How well do first-principles methods describe vacancy-ordered double perovskite Cs2TiCl6?

### Lattice constant a
| source | value | notes |
|---|---|---|
| PBEsol | 10.18 Å | calculated |
| PBE | 10.57 Å | calculated |
| r2SCAN | 10.31 Å | calculated |
| expt. | 10.24 Å | - |

### Formation energy
| source | value | notes |
|---|---|---|
| r2SCAN+D3(BJ) | -2.216 eV/atom | calculated |
| mBEEF | -2.136 eV/atom | calculated |
| BEEF-vdW | -2.022 eV/atom | calculated |
| r2SCAN+rVV10 | -2.236 eV/atom | calculated |
| LDA | -2.098 eV/atom | calculated |
| PBEsol | -1.939 eV/atom | calculated |
| PBE | -1.902 eV/atom | calculated |
| r2SCAN | -2.158 eV/atom | calculated |
| PET-MAD-S 1.6 (machine-learned potential) | -2.169 eV/atom | calculated |
| WC | -1.925 eV/atom | calculated |
| r2SCAN+U+rVV10 | -2.119 eV/atom | calculated |
| HSEsol | -2.04 eV/atom | calculated |
| PET-MAD-S 1.6+D3(BJ) (machine-learned potential) | -2.223 eV/atom | calculated |
| PET-OMAD-S (machine-learned potential) | -1.921 eV/atom | calculated |
| expt. | -1797 kJ/mol, or -2.069 eV/atom | formation enthalpy |

### Density
| source | value | notes |
|---|---|---|
| r2SCAN+U+rVV10 | 3.34 g/cm³ | calculated |
| r2SCAN+rVV10 | 3.34 g/cm³ | calculated |
| PBEsol | 3.317 g/cm³ | calculated |
| PBE | 2.94 g/cm³ | calculated |
| r2SCAN | 3.174 g/cm³ | calculated |
| HSEsol | 3.25 g/cm³ | calculated |
| expt. | 3.28 g/cm³ | 298 K |

### Volume
| source | value | notes |
|---|---|---|
| r2SCAN | 30.6 Å³/atom | calculated |
| r2SCAN+D3(BJ) | 29.5 Å³/atom | calculated |
| PET-OMAD-S (machine-learned potential) | 29.35 Å³/atom | calculated |
| SevenNet-l3i5 (machine-learned potential) | 32.95 Å³/atom | calculated |
| PET-OMat-S+D3(BJ) (machine-learned potential) | 30.03 Å³/atom | calculated |
| PET-OMat-S (machine-learned potential) | 32.89 Å³/atom | calculated |
| PET-MAD-S 1.6+D3(BJ) (machine-learned potential) | 29.22 Å³/atom | calculated |
| LDA | 26.39 Å³/atom | calculated |
| r2SCAN+U+rVV10 | 29.09 Å³/atom | calculated |
| MACE-MPA-0 (machine-learned potential) | 33.06 Å³/atom | calculated |
| PW91 | 32.98 Å³/atom | calculated |
| PBE | 33.06 Å³/atom | calculated |
| PBEsol | 29.28 Å³/atom | calculated |
| mBEEF | 32.14 Å³/atom | calculated |
| expt. | 29.64 Å³/atom | diffraction |